DFT results

crystal	symmetry	system	expt.	method	remark	result
tetragonal intermetallic YAu<sub>2</sub>Ga<sub>2</sub>	#139	Ga-site Li (Li<sub>Ga</sub>), 1-in-10 replacement	-	r2SCAN	-	density of states within about 0.4 eV of the Fermi level 0.431 states/eV per atom
tetragonal intermetallic SrRh<sub>2</sub>Ga<sub>2</sub>(100) surface	#129	t<sub>film</sub> = 8.7 Å	-	HSE06	-	work function 3.63 eV
monoclinic indium gallium selenide InGaSe<sub>3</sub>	#11	two-dimensional (2D) nanosheet, 2-layer stack	-	LDA	-	ionization potential 6.15 eV
monoclinic Ga<sub>2</sub>In<sub>4</sub>Te<sub>3</sub>Se<sub>3</sub>	#8	two-dimensional (2D) nanosheet, 2-layer stack	-	HISS	doubtful	ionization potential 5.70 eV
cubic iron silicide Fe<sub>11</sub>Si<sub>5</sub>	#221	Si-site Sb (Sb<sub>Si</sub>) (site 2 of 3), 1-in-10 replacement	-	OFR2	-	density of states within about 0.4 eV of the Fermi level 0.768 states/eV per atom; net spin moment of the cell 26.56 μB; largest spin moment on one atom 2.648 μB
tetragonal intermetallic Ti<sub>2</sub>In<sub>5</sub>	#127	-	a = 10.004, c = 2.998 Å (single crystal, X-ray diffraction)	r2SCAN	-	lattice constant a 10.03 Å; lattice constant c 2.988 Å
cubic intermetallic RuFeCoGa	#216	Co-site Pd (Pd<sub>Co</sub>), 1-in-8 replacement	-	r2SCAN	-	density of states within about 0.4 eV of the Fermi level 0.550 states/eV per atom; spin polarisation near the Fermi level -16.03 %; largest spin moment on one atom 3.064 μB
tetragonal intermetallic MoRh<sub>2</sub>Co(100) surface	#139	t<sub>film</sub> = 5.6 Å	-	PBEsol	-	density of states within about 0.2 eV of the Fermi level 1.688 states/eV per atom; spin polarisation near the Fermi level -21.58 %; largest spin moment on one atom 1.504 μB